## Ge₄C in R3m, rhombohedral, (0001) biaxial strain, ε_∥ = +3%, ε_⊥ = 0
PBEsol results
remark: without LO-TO splitting
highest-frequency Γ mode without LO–TO splitting: 618 cm^-1

## Ca₂Zn₂SiGe in P6̄m2, hexagonal
LDA results
remark: without LO-TO splitting
highest-frequency Γ mode without LO–TO splitting: 323 cm^-1

## PbZn₂Te₃ in Imm2, orthorhombic
LDA results
remark: without LO-TO splitting
highest-frequency Γ mode without LO–TO splitting: 191 cm^-1

## CdMgO2 in P63/mmc
MACE-MPA-0 (machine-learned potential) results
remark: without LO-TO splitting
highest-frequency Γ mode without LO–TO splitting: 802 cm^-1

## NaH₂N in P4̄2₁m, tetragonal, biaxial ε_∥ = -1%, (001) plane
r²SCAN+D3(BJ) results
remark: without LO-TO splitting
highest-frequency Γ mode without LO–TO splitting: 3390 cm^-1
measured: unstrained NaH2N (Fddd): highest zone-centre phonon 3261 cm⁻¹ (powder, 295 K, Raman spectroscopy)

## Ag4SnSb in P4/mmm
PBEsol results
remark: without LO-TO splitting
highest-frequency Γ mode without LO–TO splitting: 148 cm^-1

## MoFe₂Rh in I4/mmm, tetragonal
MACE-MPA-0 (machine-learned potential) results
remark: without LO-TO splitting
highest-frequency Γ mode without LO–TO splitting: 195 cm^-1

## Ta₂ZnAl in Amm2, orthorhombic
PET-MAD-S 1.6 (machine-learned potential) results
remark: without LO-TO splitting
highest-frequency Γ mode without LO–TO splitting: 392 cm^-1